ordered AlSb0.25P0.75 in P2_1 (in the Al4SbAs3 lattice) was studied in AM05, where its calculated smallest direct gap equals 0.444 eV.
Y3Sc2AlN6 in P4/mmm was studied in HLE17, where its calculated smallest direct gap equals 0.568 eV.
Within DFT (LDA), SnHgS2 in P3m1 is found to have a calculated smallest direct gap of 0.791 eV.
Within B1WC, Ba2ZrSnO6 in P4/mmm is found to have a calculated smallest direct gap of 4.131 eV. Experiment gives BaZr0.5Sn0.5O3 (alloy, Pm-3m) a band gap of 4.2 eV (UV-vis diffuse reflectance at room temperature).